Calculated properties

Formula, Space group, Case, Method, Result, experiment
SrEuAl₈, "Cmmm, #65", -4.5% biaxial strain in the (001) plane, PET-OMat-S (machine-learned potential), "strain-induced change in total energy 34.34 meV/atom; average in-plane normal stress (+ tensile, − compressive) -5.802 GPa", -
WC-type NbN, -, -, GGA-PBE, ρλ figure of merit for c-axis transport 81.47 10⁻¹⁶ Ω m²; relative total energy (P63/mmc phase taken as zero) -21.05 meV/atom, -
In₄SiGe₃O₁₄, "R3̄m, #166", -2% uniaxial strain along [1-100], PET-OMat-S (machine-learned potential), strain-induced change in total energy 2.586 meV/atom; axial stress under uniaxial loading (tensile positive) -4.003 GPa, -
β-SnSe, "Cmcm, #63", -, rev-vdW-DF2, cell volume per atom 27 Å³ per atom, SnSe (Fm-3m): volume = 27.27 Å³/atom (diffraction)